Computed values

HSE06 predicts that MnNi₅Ga₆ [Immm] (-2% (001) biaxial strain) (remark: not the ground state; doubtful: it relaxed to a cell whose proportions differ from the given one's by over 8%) has a net magnetization of 0.37 μB/atom.
HSE06 gives ordered Hg₀.₆Zn₀.₄S [I4̄m2] (uniaxial strain ∥ [001]: +1%, transverse dimensions constant) a calculated smallest direct gap of 1.239 eV, an E(ε) − E(0) of 0.551 meV per atom and an applied uniaxial stress (σ > 0 for tension) of 0.848 GPa.
AM05 gives TaTiPt₁₀ [C2/m] (remark: doubtful: it includes the strain energy of another functional's geometry) a ΔH_f of -0.57 eV per atom.
PET-MAD-S 1.6 (machine-learned potential) gives LuZr4In [Cmmm] a lowest Γ-point phonon frequency excluding acoustic modes (imaginary reported as negative) of 79.13 1/cm.
WC predicts that CuAgTlAlS₄ [I4̄] (remark: doubtful: it includes the strain energy of another functional's geometry) has a ΔH_f of -0.54 eV per atom.
SCAN+rVV10 predicts that C₁₀H₁₂N₂ [Cc] (under 0.5 GPa pressure) has an atomic volume of 8.1 Å³/atom. In experiments on C10H12N2 (Cc) at ambient pressure, the volume is 8.86 Å³/atom (100 K, diffraction).
r2SCAN+rVV10 predicts that Mo₂RhAl [P4/mmm] (cell parameters taken from Mo₂RhCo) has an electronic DOS in a window of about ±0.2 eV centered on the Fermi energy of 0.525 states/eV per atom and a Fermi-surface average of v_F of 3.285 10⁵ m/s.
HSE06 gives Zr₂Cu₃AgSn₄ [C222] a calculated energy band gap of 0.00 eV.
SOGGA predicts that Pb₇SnS₆Se₂ [C2/m] (-0.5% (100) biaxial strain) (remark: doubtful: the gap is so narrow that the bands may be crossed or inverted) has a calculated energy band gap of 0.04 eV.
r²SCAN gives Y₄AuAsSe₂ [P2/m] (under uniaxial strain of -1.6% in the [010] direction) a longest center-to-vertex distance in the Au coordination polyhedron of 2.894 angstrom and an average transverse strain of 0.502 %.
HSE06+D3 gives Mg2Al2Se5 [P-3m1] (at 2 GPa) a volume change of -4.747 %.
Stillinger-Weber (force field) gives Cd3Zn3Se5Te [P3m1] a lowest Γ-point phonon frequency excluding acoustic modes (imaginary reported as negative) of 30.76 1/cm.
PBEsol predicts that BaW₇O₉ [P4/mmm] (cell parameters taken from BaNb₇O₉) has an electronic DOS in a window of about ±0.4 eV centered on the Fermi energy of 0.587 states/eV per atom.
AM05 predicts that KHBr2 [R-3m] has a Debye characteristic temperature from elastic data of 86.61 K.
vdW-DF-cx predicts that Pd₃NiCu₂ [P4/mmm] has an electronic DOS in a window of about ±0.2 eV centered on the Fermi energy of 0.869 states/eV per atom, a degree of spin polarisation around E_F of -59.88 % and a highest spin moment of any atom of 0.856 Bohr magnetons.
PET-OMat-S (machine-learned potential) gives LuSF [R3̄m] an atomic volume of 18.4 Å³/atom. As measured, it has a volume of 18.72 Å³/atom (diffraction).
SevenNet-l3i5 (machine-learned potential) gives Ni₄GaGe₃ [R3] a ΔH_f of -0.26 eV per atom.
HSE06+D3(BJ) predicts that ordered AlSe₀.₅S₀.₅ [P2₁/m] (cell parameters taken from Ga₂SeS) has a calculated energy band gap of 1.89 eV.
PBEsol gives DyTi₂InGa₃ [Fmm2] (shear strain of +5.4% between the [001] and [010] directions) an average nearest-neighbor distance ⟨d_NN⟩ of 2.700 angstrom, a smallest first-neighbour distance of titanium of 2.692 angstrom and a longest center-to-vertex distance in the Ti coordination polyhedron of 2.890 angstrom.
optB86b-vdW gives FePtPd₂ [P3m1] (tetrahedral spin order) a net magnetization of 0.00 μB/atom.
HISS predicts that HfTa₂SiC₄ [P3m1] has an electronic DOS in a window of about ±0.2 eV centered on the Fermi energy of 0.396 states/eV per atom, a Hill-averaged shear modulus G_H of 76.45 GPa, a Hill-averaged Young's modulus of 203.9 GPa, an elastic stiffness coefficient c11 of 333.3 GPa, an elastic stiffness coefficient c12 of 151.0 GPa and an elastic stiffness coefficient c13 of 145.7 GPa.
r²SCAN gives AuHg₄ [I4/mmm] (cell parameters taken from AuAg₄) an electronic DOS in a window of about ±0.2 eV centered on the Fermi energy of 0.331 states/eV per atom.
PBEsol predicts that BaSbH [P1] (+1.5% biaxial strain in the (010) plane) has a longest center-to-vertex distance in the Sb coordination polyhedron of 2.942 angstrom and a lattice strain perpendicular to the (010) planes of -1.215 %.
PET-OMAD-S (machine-learned potential) gives Ti₂NbVO₈F₂ [Cm] a lowest Γ-point phonon frequency excluding acoustic modes (imaginary reported as negative) of -35.31 1/cm.
MACE-MPA-0 (machine-learned potential) predicts that NbMoB2 [Amm2] has a Hill-averaged shear modulus G_H of 190.4 GPa, a Hill-averaged Young's modulus of 478.4 GPa, a ν (Hill average) of 0.257, a speed of sound (longitudinal, polycrystalline) of 8.537 km/s, an isotropic aggregate V_S of 4.885 km/s and a Debye characteristic temperature from elastic data of 727.6 K.
r²SCAN gives Hf₂Ni₂GaBi [P4̄m2] (remark: doubtful) an electron effective mass m* of 0.48 m_0.
r²SCAN gives Mo₄Ru₆CoNi [Cm] (uniaxial strain ∥ [001]: +1.5%, transverse dimensions constant) an average nearest-neighbor distance ⟨d_NN⟩ of 2.625 angstrom, a smallest first-neighbour distance of ruthenium of 2.548 angstrom and a longest center-to-vertex distance in the Ru coordination polyhedron of 2.762 angstrom.
PET-OMat-S (machine-learned potential) gives NiGe2 [C2/m] (-1.5% uniaxial strain along [100]) an E(ε) − E(0) of 1.186 meV per atom and an applied uniaxial stress (σ > 0 for tension) of -1.638 GPa.
OFR2 gives Fe7Co [Pmmm] (remark: doubtful: it includes the strain energy of another functional's geometry) a ΔH_f of -0.01 eV per atom.
SCAN+rVV10 gives Na₃Ba₃Sb₂Bi [P6̄2m] a ΔH_f of -0.96 eV per atom.
LDA predicts that KNaNb2O6 [Cm] (remark: doubtful) has an atomic volume of 12.3 Å³/atom.
MGGAC predicts that GaAl₂As₃ [P3m1] (+3.6% (0001) biaxial strain) has an electron effective mass m* of 0.20 m_0.